Compound & Space group & Case & observed & Theory & Remark & Result \\
\hline
monoclinic NaP$_2$SbS$_6$ & P2$_1$, no. 4 & nitrogen atom occupying a sulfur lattice site (site 5 of 6), 1 out of 24 & - & HSE06 & doubtful: a missing or small moment may come from starting with too little spin, or none & calculated width of the largest electronic gap close to E$_F$ 2.709 eV; calculated E$_{gap}$ (HOMO-LUMO) 0.000 eV \\
Sc$_2$Sb$_2$Se$_3$Te$_3$ & - & lead atom occupying an antimony lattice site (3-fold site) in a sheet, 25% Pb doping & - & LAK & - & calculated width of the largest electronic gap close to E$_F$ 0.612 eV; calculated E$_{gap}$ (HOMO-LUMO) 0.000 eV \\
monoclinic In$_2$Ga$_2$P$_3$As & Pm, no. 6 & - & - & HSE06 & - & calculated width of the largest electronic gap close to E$_F$ 1.229 eV; calculated E$_{gap}$ (HOMO-LUMO) 1.229 eV \\
rhombohedral Na$_2$SiTeO$_6$ & R3, no. 146 & neutral silicon-on-tellurium antisite defect, 40 atoms/cell & - & PBEsol & doubtful & calculated width of the largest electronic gap close to E$_F$ 2.336 eV \\
triclinic Cd$_5$HgS$_4$Te$_2$ & P1, no. 1 & selenium atom occupying a sulfur lattice site (site 3 of 4), 1 out of 16 & - & HSE06 & - & calculated width of the largest electronic gap close to E$_F$ 0.864 eV; calculated E$_{gap}$ (HOMO-LUMO) 0.864 eV \\
trigonal TlHgInCl$_6$ & P312, no. 149 & - & - & HSE06 & - & calculated width of the largest electronic gap close to E$_F$ 3.724 eV; calculated E$_{gap}$ (HOMO-LUMO) 3.724 eV \\
monoclinic NbCl$_3$I & C2/m, no. 12 & - & - & HSE06+D3(BJ) & - & calculated width of the largest electronic gap close to E$_F$ 1.929 eV; calculated E$_{gap}$ (HOMO-LUMO) 1.929 eV \\
tetragonal GaAl$_6$BN$_8$ & P$\bar{4}$m2, no. 115 & germanium atom occupying an aluminum lattice site (site 2 of 2), 1 out of 12 & - & MS0 & doubtful: the cell isn't fully relaxed & calculated width of the largest electronic gap close to E$_F$ 2.894 eV; calculated E$_{gap}$ (HOMO-LUMO) 0.000 eV \\
dolerophanite (Cu$_2$SO$_5$) & - & - & - & HISS & doubtful & calculated width of the largest electronic gap close to E$_F$ 4.181 eV \\
monoclinic Ga$_2$AlP$_3$ & Cc, no. 9 & neutral aluminum-on-gallium antisite defect (site 1 of 2), 48 atoms/cell & - & rSCAN & - & calculated width of the largest electronic gap close to E$_F$ 1.928 eV; calculated E$_{gap}$ (HOMO-LUMO) 1.928 eV \\
monoclinic MgGa$_2$SnN$_4$ & Pm, no. 6 & neutral magnesium-on-tin antisite defect, 32 atoms/cell & - & DD-RSH-CAM & doubtful & calculated width of the largest electronic gap close to E$_F$ 0.921 eV \\
monoclinic ZrS$_3$ & P2$_1$/m, no. 11 & iron atom occupying a sulfur lattice site (site 1 of 3), 8.33% Fe doping & undoped ZrS3 (P21/m): optical gap = 2.0 eV (rounded literature value) & HSE06 & - & calculated width of the largest electronic gap close to E$_F$ 1.264 eV; calculated E$_{gap}$ (HOMO-LUMO) 1.264 eV; net magnetic moment of the simulation cell (spin only) 2 Bohr magnetons; maximum local spin moment 2.816 Bohr magnetons \\